w-aluminium nitride, +2.4% uniaxial deformation along [0001] by PBE => average ε∞ 4.564, long-wavelength refractive index n∞ averaged over polarisation directions 2.136, birefringence (ne − no) 0.063; vs measured: unstrained AlN (P63mc): electronic permittivity = 4.6; unstrained AlN (wurtzite, P63mc): refractive index = 2.15 (300 K, infrared)
cubic barium metatitanate by r2SCANh => calculated electronic band gap 2.88 eV; vs measured: band gap = 3.41 eV (thermal gap from high-temperature equilibrium conductivity (above 600 C), conductivity minimum vs PO2)
BaCoOSe (space group Cmcm, no. 63), (001) biaxial strain, ε = +2.4% by PET-OMat-S (machine-learned potential) => strain energy per atom 8.361 meV/atom, mean in-plane stress (negative in compression) 2.400 GPa
RePt3S6Se2 (space group P2/m, no. 10) by PBE+D3(BJ) => average of the 6 shortest interatomic distances from the Re site 2.404 Å
bismuth oxyselenide (space group I4/mmm, no. 139), +1.6% (110) biaxial strain, out-of-plane dimension fixed by PBEsol => strain energy per atom 5.187 meV/atom, mean in-plane stress (negative in compression) 2.950 GPa
Sr2PtTeO6 (space group I4/m, no. 87), P = 4 GPa by PBE => unit-cell parameter a 5.702 Å, unit-cell parameter c 8.317 Å, calculated density 7.295 g/cm3, average nearest-neighbor distance 2.168 Å, shortest Sr–neighbor distance in the first coordination shell 2.596 Å, first-shell Sr bond distance (max.) 2.851 Å
barium ferroniobate (space group P4/mmm, no. 123), P4/mmm-ordered, unlike-pair fraction 67% by r²SCAN (remark: doubtful: it includes the strain energy of another functional's geometry) => E_rel (reference: P4/mmm ordering, 33% unlike pairs) -10.64 meV/atom
Cd2ZnS3 (space group C2, no. 5) by PBEsol => effective mass of electrons 0.13 m_e
Sr2SnTiO6 (space group P4/mmm, no. 123), P = 12 GPa by PBEsol (remark: doubtful) => effective mass of electrons 1.63 m_e
Mn2AgF6 (space group P321, no. 150) by PBE+U => total magnetic moment per atom 1.00 μB/atom
Ni3Ag2CuSn2 (space group Pm, no. 6) by MACE-MPA-0 (machine-learned potential) => VRH shear modulus G 31.11 GPa, VRH Young's modulus 85.18 GPa, isotropic Poisson ratio (VRH) 0.369, polycrystalline longitudinal sound velocity 3.975 km/s, polycrystalline transverse sound velocity 1.811 km/s, Debye temperature from elastic wave velocities 245.6 K
InS (space group R3m) by HSE06@PBE => calculated electronic band gap 1.33 eV; vs measured: InS (orthorhombic, Pnnm): band gap = 2.07 eV (4.2 K)
Hf2RuNb2N5 (space group R3m, no. 160) by PET-OMat-S (machine-learned potential) => ΔEf -1.02 eV atom⁻¹
In2MnGeTe5 (space group P3m1, no. 156) by rev-vdW-DF2 => calculated density 6.420 g/cm3, average nearest-neighbor distance 2.872 Å, unit-cell parameter a 4.192 Å, unit-cell parameter c 16.91 Å, average of the 6 shortest interatomic distances from the In site 3.070 Å
disilver selenide (space group Pn-3m, no. 224) by LDA => average volume per atom 28.0 Å³ per atom; vs measured: Ag2Se (P212121): volume = 19.86 Å³/atom (290 K, diffraction)
FeB-type titanium monosilicide (space group Pnma, no. 62), +1.5% uniaxial deformation along [010] by PBE => lowest Γ-point phonon frequency excluding acoustic modes (imaginary reported as negative) 167.7 cm⁻¹
kesterite-type copper zinc tin sulphide, (001) biaxial strain, ε = -1.6% by r²SCAN => unit-cell parameter a 5.326 Å, unit-cell parameter c 11.03 Å, calculated density 4.662 g/cm3, average nearest-neighbor distance 2.313 Å, shortest S–neighbor distance in the first coordination shell 2.289 Å, first-shell S bond distance (max.) 2.430 Å; vs measured: unstrained Cu2ZnSnS4 (tetragonal, I-4): a = 5.427 Å, density = 4.6 g/cm³
PbCaHf2O6 (space group P4/mmm) by PBEsol+U => calculated electronic band gap 2.92 eV
zirconium(IV) telluride (space group P-3m1, no. 164), +3% (0001) biaxial strain, out-of-plane dimension fixed by PW91 => average DOS within approximately ±0.2 eV of the Fermi level 0.296 states/eV per atom, average Fermi velocity 4.433 10⁵ m/s
Li3NbS4 (space group P-43m, no. 215), (001) biaxial strain, ε = +2.25% by optB88-vdW => average volume per atom 28.1 Å³ per atom
VCrB7C (space group Pm, no. 6), +2.25% (001) biaxial strain, out-of-plane dimension fixed by PBEsol => average DOS within approximately ±0.2 eV of the Fermi level 0.142 states/eV per atom, strain energy per atom 14.76 meV/atom, mean in-plane stress (negative in compression) 13.58 GPa
HfTiSe4 (space group Pc, no. 7) by PBEsol => average volume per atom 21.8 Å³ per atom
Sn2GeSi (space group Pmm2) by MS2 => calculated electronic band gap 0.00 eV
Cd2HgZn3Se6 (space group P3m1, no. 156) by Stillinger-Weber (force field) (remark: without LO-TO splitting) => highest Γ-point phonon frequency 323 cm⁻¹